DFT results

Compound; Symmetry; Case; Method; Remark; Result; lab value
WMoS2Se2; Cm, monoclinic; ultrathin sheet, layer count 1; r²SCAN; -; calculated energy gap 1.64 eV; WMoS2Se2 (alloy, P63/mmc): optical gap = 1.74 eV (nanostructure, UV-Vis absorbance)
(010)-oriented ZrWGe2Si2 surface; Amm2, orthorhombic; 7.1 Å thick film; r2SCAN+D3(BJ); doubtful: it includes the strain energy of another functional's geometry; surface energy 1.90 J m⁻²; -
BaSr2Sc2S6; I4mm, tetragonal; -; PBE; -; conduction-band effective mass 1.04 m_0; -
ordered Hf0.75Ti0.25N; Pm-3m, cubic; -; PBEsol; -; density of states within about 0.4 eV of the Fermi energy 0.356 states/eV per atom; -
(100)-oriented ZnSnO3 surface; C2/m, monoclinic; 12.6 Å thick film; RPBE; -; ionization potential (IP) 6.00 eV; -
(111)-oriented ordered Ca0.75Sr0.25 surface; Pm-3m, cubic; 12.9 Å thick film; LDA; -; surface energy 0.64 J m⁻²; -
ordered AlP0.5As0.5; P-4m2, tetragonal; V_As^0, supercell size: 64 atoms; PBEsol; doubtful: the moment doesn't fit the electron count, so bands are partly filled on this k-mesh; "total spin magnetic moment of the cell 0.750 μ_B; highest spin magnetic moment among all atomic sites 0.032 μ_B"; -
ordered InSe0.75S0.25; P3m1, trigonal; I_Se (site 1 of 3), sublattice concentration 1/12; LDA; doubtful: it includes the strain energy of another functional's geometry; substitutional energy 0.70 eV; -
(010)-oriented ordered Ga0.5Al0.5As surface; Cm, monoclinic; 8.0 Å thick film; PBEsol; -; conduction band minimum below the vacuum level 4.21 eV; -
Sn2ZrTiO6; I4mm, tetragonal; -; PBEsol; -; "hole effective mass mh* harmonically averaged over directions 0.468 m_0; highest Γ-point phonon frequency of the simulation cell 808.1 cm⁻¹"; -
2H-NbSe2; -; O_i^0, Nb-rich environment, 24 atoms per supercell; MACE-MPA-0 (machine-learned potential); doubtful: it includes the strain energy of another functional's geometry; defect formation energy -0.77 eV; -
(100)-oriented rutile-type SiO2 surface; -; 8.4 Å thick film; PBEsol+D3(BJ); -; conduction band minimum below the vacuum level 3.95 eV; SiO2 (amorphous): electron affinity = 0.9 eV (300 K, approximate)
orthorhombic BaCl2; Pnma; (001) surface, 9.4 Å film; PBEsol; -; calculated minimum direct band gap 5.318 eV; -
GeSiCSn; R3m; (11-20) surface, 9.4 Å film; PBEsol; -; density of states within about 0.2 eV of the Fermi energy 0.330 states/eV per atom; -
(010)-oriented HfSiO4 surface; Cmmm, orthorhombic; 6.6 Å thick film; PBEsol; -; conduction band minimum below the vacuum level 5.32 eV; -
In3GaSbP3; R3m, rhombohedral; -; r²SCAN; -; cell volume per atom 26.4 A^3/atom; -
MgZnAl4O8; F-43m; neutral H interstitial, 28-atom cell; PBE; -; "calculated largest spacing between adjacent energy levels near the Fermi level 1.236 eV; calculated occupied-unoccupied gap 0.868 eV"; -
(11-20)-oriented In4NAs3 surface; R3m, rhombohedral; 4.1 Å thick film; r²SCAN; -; conduction band minimum below the vacuum level 3.63 eV; -
B3P2N; Cmc21; O substituting for P, 1 in 16; r²SCAN; -; "total spin magnetic moment of the cell 1 μ_B; highest spin magnetic moment among all atomic sites 0.160 μ_B"; -
GeSi5; P-1, triclinic; As_Ge, sublattice concentration 1/4; SCAN; doubtful: it includes the strain energy of another functional's geometry; substitutional energy 0.39 eV; -
zinc-blende GaSb; F-43m; -; PBE+D3; doubtful; "shear modulus (VRH average) 28.12 GPa; aggregate Young's modulus Y (VRH) 71.16 GPa; c11 77.17 GPa; c12 37.21 GPa; c44 35.36 GPa; Poisson's ratio from the Hill-averaged bulk and shear moduli 0.265"; shear modulus = 35.4 GPa (zincblende, isotropic polycrystal average), Young's modulus = 76 GPa (cubic, 298 K), C11 = 88.5 GPa (cubic, 298 K), C12 = 40.37 GPa, C44 = 43.16 GPa (298 K, ultrasonic wave velocities), Poisson's ratio = 0.31 (zincblende)
(111)-oriented Fe surface; Fm-3m, cubic; 7.9 Å thick film; PBEsol; doubtful; E_vac − EF 5.25 eV; Fe (Im-3m): work function = 4.81 eV ((111) face)
TiSi; Cmmm, orthorhombic; Zr_Ti, sublattice concentration 1/16; PBEsol; -; "a 3.630 Å; lattice parameter b 4.165 Å; cell length c 3.794 Å; mean dopant–neighbour distance over the 12 closest atoms 2.804 Å; change in average atomic volume 1.616 %"; -
NiPd; -; (110)-cut slab, t_film ≈ 8 Å, surface ∥ parent {100}_cubic, outermost Ni → Co; PBE; -; E_vac − EF 4.65 eV; -
HfZrTi3N5; Imm2; -; RPBE; -; "density of states within about 0.4 eV of the Fermi energy 0.442 states/eV per atom; mixing energy relative to HfZr4N5 and HfTi4N5 in the Immm structure 25.58 meV atom⁻¹"; -
ordered W0.5Mo0.5Te2; Pm, monoclinic; -; PBE+D3(BJ); -; enthalpy of formation -0.16 eV per atom; -
(010)-oriented InGaAl2P4 surface; Cm, monoclinic; 5.9 Å thick film; PBE; -; conduction band minimum below the vacuum level 4.97 eV; -
HgTe; F-43m, cubic; -; PBEsol; -; compression modulus 43 GPa; bulk modulus = 43 GPa (zincblende)
(110)-oriented B2 HfRu surface; -; 9.1 Å thick film; PBEsol; -; density of states within about 0.2 eV of the Fermi energy 0.609 states/eV per atom; -
Zn4Te2SeS; P-42m, tetragonal; S_Se^0, supercell size: 32 atoms, reference: pure elements; PET-MAD-S 1.6 (machine-learned potential); -; defect formation energy -0.13 eV; -
(010)-oriented CuAl3 surface; C2/m, monoclinic; 5.6 Å thick film; PBEsol; -; E_vac − EF 4.42 eV; -
Al3InGa2As6; P1, triclinic; -; PBE; -; "hole effective mass mh* harmonically averaged over directions 0.158 m_0; mixing energy relative to In2GaAs3 and Al2GaAs3 in the Cm structure 4.570 meV atom⁻¹"; -